First-principles data

| formula | symmetry | theory | atomic volume [Å^3/atom] | experiment |
|---|---|---|---|---|
| SnRuCeH2 | P6_3/mmc, #194 | r2SCAN | 15.3 | - |
| Fe2La2C3 | C2/m, #12 | r2SCAN | 14.9 | - |
| PdNi9Sb2 | P4/mmm, #123 | r2SCAN | 12.3 | - |
| AgSr2Br5 | C2/c, #15 | r2SCAN+rVV10 | 29.3 | - |
| Y8RuAu2 | C2/m | r2SCAN | 26.6 | - |
| Sn8Cu2Pt | C2/m, #12 | r2SCAN | 24.3 | - |
| BiPbNaO3 | P2_1/m, #11 | r2SCAN+rVV10 | 17.0 | - |
| Co2ThAs2 | P4/nmm, #129 | r2SCAN | 16.2 | - |
| La2BaSe4 | Cmcm, #63 | r2SCAN+rVV10 | 32.4 | - |
| W2Nb5Ta4 | P-1, #2 | r2SCAN | 17.6 | - |
| NiAg2SrCl8 | P2/m, #10 | r2SCAN+U+rVV10 | 23.9 | - |
| La2Zn2Ga | C2/m | r2SCAN | 24.5 | - |
| Sn2HfCuS5 | Cmc2_1, #36 | r2SCAN | 21.4 | - |
| La4B2N5 | C2/m, #12 | r2SCAN | 15.0 | - |
| Mo5Ta | C2/m, #12 | r2SCAN | 16.0 | - |
| BiYSr | I4/mmm, #139 | r2SCAN+rVV10 | 34.6 | - |
| CeRbCs2F6 | P2_1/c, #14 | r2SCAN+U | 23.7 | - |
| MgCa12Sr6 | R-3, #148 | r2SCAN | 47.0 | - |
| IrFe2Ta | P4/mmm, #123 | r2SCAN | 13.6 | - |
| RuMo4 | C2/m, #12 | r2SCAN | 15.3 | - |
| MgPaPuO6 | P-31c | r2SCAN | 13.4 | - |
| RuIn3Rb3O8 | R-3m, #166 | r2SCAN | 15.9 | - |
| Zn2Te2O7 | P1, #1 | r2SCAN | 13.4 | - |
| Sn5Al2Ba2 | P4/mmm, #123 | r2SCAN | 28.9 | - |
| CsMnF4·2H2O | C2/c, #15 | r2SCAN+U | 12.9 | CsMnH4O2F4 (C2): volume 12.92 Å³/atom (diffraction) |
| Y6NiGe2 | P-62m | r2SCAN | 25.2 | - |
| BaPdCuGe2 | I-4m2 | r2SCAN | 21.3 | - |
| Zn3(HPO4)(SeO3)2·H2O | P-1, #2 | r2SCAN | 11.6 | volume 11.59 Å³/atom (293 K, diffraction) |
| Ti4PSe5 | C2/m | r2SCAN | 19.9 | - |
| Sr4SbPBr2 | P2/m | r2SCAN+rVV10 | 33.8 | - |
| Al4Ga2Ag5 | C2/m, #12 | r2SCAN | 18.1 | - |
| Fr2ThI6 | Fm-3m | r2SCAN+rVV10 | 47.9 | - |